With PET-MAD-S 1.6 (machine-learned potential), we obtain for Cs2AlBr5 (cesium aluminum bromide) (P4/mmm) (remark: without LO-TO splitting) an ω_max(Γ) of 307 cm⁻¹.
With MACE-MPA-0 (machine-learned potential), we obtain for Cd4Zn2S3Se3 (P3m1) (remark: without LO-TO splitting) an ω_max(Γ) of 290 cm⁻¹.
Calculations on wolframite-type ZnWO4 with MACE-MPA-0+D3(BJ) (machine-learned potential) (remark: without LO-TO splitting) yield an ω_max(Γ) of 855 cm⁻¹. When it is measured, the highest zone-centre phonon is 906.9 cm⁻¹ (wolframite, 298 K, highest Raman-active mode, Ag; infrared modes not listed, Raman spectroscopy).
Calculations on Ti2Ge (titanium germanide) (P4/nmm) with HSE06 (remark: without LO-TO splitting) yield an ω_max(Γ) of 379 cm⁻¹.
Calculations on antifluorite Mg2Ge (Fm-3m) with WC (remark: without LO-TO splitting) yield an ω_max(Γ) of 268 cm⁻¹.
With PET-OMat-S (machine-learned potential), we obtain for Sr2AgSb (strontium silver antimonide) (R-3m) (remark: without LO-TO splitting) an ω_max(Γ) of 110 cm⁻¹.
Calculations on Pb3Sn3Se2Te4 (C2/m) (+3% biaxial strain in the (010) plane) with PBEsol (remark: doubtful: differences from other cells or methods may come from unequal k-meshes, smearings or other settings; without LO-TO splitting) yield an ω_max(Γ) of 121 cm⁻¹.
Calculations on Mo2TiSi3 (molybdenum titanium silicide) (Amm2) with PBEsol (remark: without LO-TO splitting) yield an ω_max(Γ) of 396 cm⁻¹.
Calculations on W2P (I4/mcm) with HSE06 (remark: without LO-TO splitting) yield an ω_max(Γ) of 409 cm⁻¹.
With r²SCAN, we obtain for Hf2ZnN (P63/mmc) (remark: without LO-TO splitting) an ω_max(Γ) of 542 cm⁻¹.
With SG4, we obtain for NaCa4B3N6 (Im-3m) (remark: without LO-TO splitting) an ω_max(Γ) of 1757 cm⁻¹.
With MEAM (force field), we obtain for Nb (Fddd) (pressure: 3 GPa) (remark: doubtful: it relaxed to a cell whose proportions differ from the given one's by over 8%; without LO-TO splitting) an ω_max(Γ) of 106 cm⁻¹.
Calculations on LaMoN3 (lanthanum molybdenum nitride) (Ama2) with PET-OMat-S (machine-learned potential) (remark: without LO-TO splitting) yield an ω_max(Γ) of 880 cm⁻¹.
Calculations on BaSi2 (barium silicide) (P6/mmm) ((11-20) plane strained biaxially by -2%) with r²SCAN (remark: doubtful: the k-mesh, or the interpolation on it, may be too coarse; without LO-TO splitting) yield an ω_max(Γ) of 434 cm⁻¹. As measured, BaSi2 (orthorhombic, Pnma) has a highest zone-centre phonon of 486 cm⁻¹ (film, Raman microscopy).
With MACE-MPA-0 (machine-learned potential), we obtain for Sr3LaFe4C4 (strontium lanthanum iron carbide) (I4mm) (lattice fixed to that of Ca3LaFe4C4) (remark: without LO-TO splitting) an ω_max(Γ) of 453 cm⁻¹.
Calculations on In3AlNSb3 (Amm2) (shear strain of +3% between the [010] and [001] directions) with PBEsol (remark: without LO-TO splitting) yield an ω_max(Γ) of 442 cm⁻¹.